When Au$_2$Cd$_2$MgY (space group P$\bar{3}$m1) (ε$_{biax}$ = +1.5% in the (0001) plane, all other strains zero) is calculated with HSE12, the DOS within ~0.2 eV of E$_F$ is 0.375 states/eV per atom, the E$_{strained}$ − E$_{unstrained}$ is 6.472 meV atom⁻¹ and the half-trace of the in-plane stress tensor (compression negative) is 3.148 GPa.

When ordered Hf$_{0.25}$Zr$_{0.75}$O$_2$ (space group P1) is calculated with MACE-MPA-0 (machine-learned potential), the volume per atom is 12.2 A^3/atom.

We ran HSE on S$_4$SnZn$_3$ (space group P4/mmm) and found that its DOS within ~0.2 eV of E$_F$ is 0.100 states/eV per atom.

When Al3P2As (space group I-4m2) (+1.5% biaxial strain in the (001) plane) is calculated with LDA, the E$_{strained}$ − E$_{unstrained}$ is 3.521 meV atom⁻¹ and the half-trace of the in-plane stress tensor (compression negative) is 1.762 GPa.

When CaB2Se4 (space group Cccm) is calculated with N12, the volume per atom is 20.5 A^3/atom.

We ran GGA-PBEsol on Sr2CaCu (space group P4mm) and found that its G$_H$ is 11.93 GPa, its E$_{VRH}$ is 29.99 GPa, its single-crystal elastic constant C11 is 46.06 GPa, its single-crystal elastic constant C12 is 5.14 GPa, its single-crystal elastic constant C13 is 11.80 GPa and its single-crystal elastic constant C33 is 35.74 GPa.

We ran r²SCAN on HfRh2Zn (space group I4/mmm) (on the lattice of TaRh2Zn) and found that its DOS within ~0.2 eV of E$_F$ is 0.381 states/eV per atom and its average band velocity magnitude at E$_F$ is 6.661 10⁵ m/s.

When ScLiGa2 (space group R-3m) is calculated with GGA-PBEsol, the volume per atom is 17.1 A^3/atom.

When GeLi$_2$PbSe$_4$ (space group I$\bar{4}$2m) is calculated with rev-vdW-DF2 (remark: doubtful), the electron band mass is 0.36 mₑ.

Experimentally, unstrained AlSb (F-43m) has a volume of 28.86 Å³/atom (diffraction). We ran GGA-PBEsol on zinc-blende AlSb (-3% [111] uniaxial strain) and found that its volume per atom is 28.9 A^3/atom.

We ran r²SCAN on AgNaO$_2$ (space group C2/c) and found that its density is 4.562 g/cm³, its mean distance to the closest neighbouring atom is 2.092 angstrom, its cell length a is 6.222 angstrom, its b-axis length is 7.082 angstrom, its unit cell dimension c is 5.745 angstrom and its conventional unit-cell parameter β is 110.5 degrees.

We ran sX-LDA on AsHgI$_3$Zn$_2$ (space group Pm) and found that its calculated bandgap energy is 1.34 eV.

We ran r²SCAN on ClI$_2$Rb$_3$ (space group Immm) and found that its cell length a is 5.007 angstrom, its b-axis length is 7.202 angstrom, its unit cell dimension c is 15.20 angstrom, its density is 3.305 g/cm³, its mean distance to the closest neighbouring atom is 3.490 angstrom and its average distance between I and its 6 nearest neighbours is 3.650 angstrom.

When GaIn4As3P2 (space group R3m) is calculated with r²SCAN (remark: without LO-TO splitting), the ω$_{max}$(Γ) is 331 cm-1.

When VNO (space group I41md) is calculated with PBEsol+DMFT, the long-time d-shell moment in the paramagnet (maximum over sites) is 0.040 μ_B and the maximum short-time (τ = 0) d-shell moment is 1.516 μ_B.

We ran HSEsol on At$_3$CaNa (space group P6$_3$/mmc) (at 3 GPa) and found that its calculated minimum direct band gap is 2.227 eV.